| Formula | Symmetry | System | Method | Remark | Result | measured |
|---|---|---|---|---|---|---|
| ScGa3Al2N6 | P3m1 | - | HSE06+D3(BJ)-ATM | - | calculated E_gap 3.86 eV | - |
| CrMnTe2 | P4/mmm | - | WC | - | N(E) within ~0.2 eV of E_F 0.506 states/eV per atom; average band velocity magnitude at E_F 5.677 10⁵ m/s; spin polarization ratio near the Fermi energy 24.85 %; largest local spin magnetic moment μ_spin 4.181 μ_B | - |
| Ti2SiGe | C2/m | +2.4% biaxial strain in the (001) plane | DFT-PBE | doubtful | E_strain 8.313 meV/atom | - |
| cotunnite-type lead(II) fluoride | - | ε_biax = +1% in the (010) plane, all other strains zero | HSE06@PBE | - | calculated direct band gap 5.799 eV | unstrained PbF2 (cubic, Fm-3m): band gap 5.0 eV |
| hexagonal TiMoS4 | P-6m2 | - | rSCAN | doubtful: it includes the strain energy of another functional's geometry | E_f -1.14 eV/atom | - |
| Sn4S5Se3 | Cm | +1.5% uniaxial strain along [010] | PBE+D3(BJ) | - | calculated E_gap 0.71 eV | unstrained SnS1.25Se0.75 (alloy, P-3m1): optical gap 1.71 eV (300 K, piezoreflectance) |
| monoclinic Ge3C | Cm | - | GFN1-xTB (tight binding) | without LO-TO splitting | top zone-centre optical mode 851 cm-1 | - |
| cubic calcium ruthenium trioxide | - | - | DFT-PBEsol | - | N(E) within ~0.2 eV of E_F 0.551 states/eV per atom; spin polarization ratio near the Fermi energy 8.21 %; largest local spin magnetic moment μ_spin 0.808 μ_B | - |
| PbCdGeS4 | I-4 | +1.2% biaxial strain in the (001) plane | HSE06@PBE | - | calculated E_gap 2.85 eV | - |
| rhombohedral Y2Sc2InN5 | R3m | - | DFT-PBEsol | - | electron effective mass 0.33 m0 | - |
| YScAl2N4 | Pmm2 | -1.5% uniaxial strain along [100] | DFT-HSE06 | - | calculated direct band gap 1.980 eV | - |
| cubic Ru2Ni | Fm-3m | - | MACE-MPA-0 (machine-learned potential) | - | volume 14.8 Å³/atom | - |
| tetragonal TaZrCu | I4mm | - | MACE-MPA-0 (machine-learned potential) | - | bulk modulus 121 GPa | - |
| trigonal La2YLuO6 | P3m1 | biaxially strained by -1% in the (0001) plane | DFT-PBEsol | - | (0001) out-of-plane strain 1.319 % | - |
| tetragonal HgZnTe2 | P-4m2 | - | Stillinger-Weber (force field) | - | volume 30.9 Å³/atom | - |
| rhombohedral TaNbC2 | R-3m | - | DFT-r2SCAN | - | N(E) within ~0.2 eV of E_F 0.320 states/eV per atom; average band velocity magnitude at E_F 7.869 10⁵ m/s | - |
| trigonal Al2SeS | P3m1 | biaxially strained by +3% in the (0001) plane | r2SCAN+D3(BJ) | - | electron effective mass 0.49 m0 | - |
| tetragonal NbP (niobium phosphide) | I41md | - | WC | - | volume 15.7 Å³/atom | - |
| trigonal LaLuO3 (lanthanum lutetium oxide) | P3m1 | under uniaxial strain of +1.5% in the [11-20] direction | DFT-PBE | - | volume 15.0 Å³/atom | - |
| hexagonal InGa2N3 | P63mc | - | DFT-PBE | - | volume 13.2 Å³/atom | - |
| orthorhombic MnPdPtNi | Pmmm | at 8 GPa | DFT-PBE | - | net magnetization 1.18 μB per atom | - |
| Ti2PbC | P63/mmc | +1.5% biaxial strain in the (0001) plane | SCAN | - | N(E) within ~0.2 eV of E_F 0.524 states/eV per atom | - |
| MoN | P63/mmc | - | DFT-PBEsol | - | cell parameter a 2.829 Å; c lattice constant 11.29 Å; ρ 9.327 g/cm^3; mean nearest-neighbour distance 2.144 Å; shortest Mo–X distance (X in the first shell) 2.130 Å; d_max from Mo to its first coordination shell 2.189 Å | MoN (hexagonal): density 9.18 g/cm³ (theoretical density) |
| orthorhombic ZrHf2O6 | C222 | same cell size and shape as GeHf2O6 | mBJ | - | calculated E_gap 6.85 eV | - |